DFT results

Sr2N2Cl (space group C2/c); HSE06; heat of formation: -1.2 eV atom⁻¹
CsRbNa2ZrTiO6 (space group Amm2); PBEsol (remark: doubtful); harmonic mean of the directional hole effective masses: 1.576 m_0
Pb5SnS4Se2 (space group P-3m1), biaxial ε∥ = -1.2%, (11-20) plane; PBEsol; softest optical mode frequency at q = 0 (negative if unstable): 22.02 cm^-1
ScMnAsO (space group P4/nmm), biaxial ε∥ = -0.5%, (001) plane; HSE06; net spin moment: 1.2 μB per atom
NaInGeF6 (space group P312); PBEsol (remark: without LO-TO splitting); highest phonon wavenumber at q = 0 (without LO–TO splitting): 563 cm^-1
W2IrCo (space group I4/mmm); PBEsol; bulk resistivity × MFP, directional mean: 8.052 10⁻¹⁶ Ω m²; ρλ perpendicular to the c-axis: 7.602 10⁻¹⁶ Ω m²; ρλ figure of merit for c-axis transport: 9.132 10⁻¹⁶ Ω m²; polycrystalline Poisson's ratio ν (Hill average): 0.288; longitudinal acoustic velocity (polycrystalline average): 5.454 km s⁻¹; speed of sound (shear waves, polycrystal): 2.975 km s⁻¹
Lu2TaNbO8 (space group I-4); PBEsol; heat of formation: -3.2 eV atom⁻¹
Na2ZnSnCl6 (space group R3); r²SCAN; harmonic mean of the directional hole effective masses: 1.543 m_0
Ba4SrAu2S2O6 (space group C2/m); PBEsol (remark: doubtful: the cell and its end members may not have kept one structure); ΔH_mix relative to Ba4SrAu2O8 (I4/mmm) and Ba4SrAu2S8 (I4/mmm): 71.77 meV atom⁻¹
AgCuMn2O4 (space group P-6m2); AM05+SOC (remark: not the ground state); net spin moment: 1.0 μB per atom
Al2WO6 (space group P-31m), under 7.5 GPa; B3PW91; calculated direct gap Eg,dir: 4.668 eV
La2ScAlO6 (space group P-6m2); PBEsol; static dielectric constant ε0: 21
ordered Mg0.5Zn0.5O (space group C2/m), [010] axis strained uniaxially by -1%; rigid-ion Morse (force field); atomic volume: 9 Å^3/atom
ordered Mg0.4Cd0.4Hg0.2Te (space group R3m), under 1.5 GPa; LDA; atomic volume: 32 Å^3/atom
gadolinium hexaboride (GdB6) (space group Pm-3m); PET-OMat-S (machine-learned potential); atomic volume: 10 Å^3/atom [lab value: volume 9.93 Å³/atom (diffraction)]
half-Heusler TiIrSb (space group F-43m); LDA; electron effective mass: 0.63 m_0
Pb3ZnSnTe5 (space group R3m); PET-OMAD-S (machine-learned potential) (remark: without LO-TO splitting); highest phonon wavenumber at q = 0 (without LO–TO splitting): 136 cm^-1
SrRh4P3 (space group P4/mmm); SOGGA; electronic DOS in a window of about ±0.2 eV centered on the Fermi energy: 0.339 states/eV per atom
Pt2Si2SO5 (space group Cm); PBEsol (remark: doubtful: it includes the strain energy of another functional's geometry); heat of formation: -1.2 eV atom⁻¹
Lu2OSeF2 (space group R-3m), +2% biaxial strain in the (11-20) plane; PBEsol; static dielectric constant ε0: 17
TaMo4CN4 (space group P3m1); SevenNet-0 (machine-learned potential); heat of formation: -0.5 eV atom⁻¹
ZnAl2Se4 (space group I-42m); WC (remark: doubtful: it includes the strain energy of another functional's geometry); heat of formation: -0.8 eV atom⁻¹
Na2PbGeSe4 (space group Cm), biaxial ε∥ = +1.5%, (010) plane; PBEsol+D3(BJ); calculated band-gap energy: 1.2 eV
LiIn2SbTe2 (space group I-4m2), (110) in-plane biaxial strain of +1.5%, no out-of-plane cell relaxation; PBEsol; softest optical mode frequency at q = 0 (negative if unstable): 37.18 cm^-1